Simulation summary

formula  symmetry  system  theory  remark  electron affinity [eV]  observed
TiO2-II  Pbcn  (001) surface, 9.8 Å film  PBEsol  -  4.5  TiO2 (phase not stated): electron affinity = 4.1 eV
Sb$_3$GaSe$_4$Te$_2$  -  2D form  PBEsol+D3(BJ)  doubtful  4.6  -
AlGa$_2$PAs$_2$  #119  (100) face, film 5.9 angstroms in thickness  PBE  -  4.9  -
Y$_2$CSe  -  (11$\bar{2}$0) slab, thickness t ≈ 7 Å (ordered-cell indices), S substitution at the outermost Se sites  PBEsol  -  2.5  -
beta-Si$_3$N$_4$  #176  (0001) face, film 4.4 angstroms in thickness  PBE0@PBE  -  3.8  Si3N4 (amorphous): electron affinity = 2.1 eV
W$_4$SeS$_7$  -  neutral missing S atom (VS) (site 1 of 3) in a sheet, 36-atom simulation cell  PBEsol  doubtful  4.4  -
α-Ga2O3  R-3c  (0001) surface, 9.0 Å film  optB86b-vdW  -  4.2  Ga2O3 (C2/m): electron affinity = 4 eV (approximate)
GaInPAs  #160  (11$\bar{2}$0) face, film 4.0 angstroms in thickness  HSE06  -  3.4  -
BaCl$_2$  -  (110) slab, around 10 angstroms thick, outermost barium swapped out for lead  PBEsol+D3(BJ)  -  3.4  -
alpha-SnO  #129  2D form, 1-layer  r²SCAN+rVV10  -  2.4  SnO (P4/nmm): electron affinity = 3.8 eV (printed film about 4 nm thick, UPS)
InGaAlAs3  Imm2  (010) surface, 8.2 Å film  LDA  -  4.1  -
wurtzite CdTe  #186  (10$\bar{1}$0) face, film 12.1 angstroms in thickness  PBE  -  4.1  CdTe (F-43m): electron affinity = 4.28 eV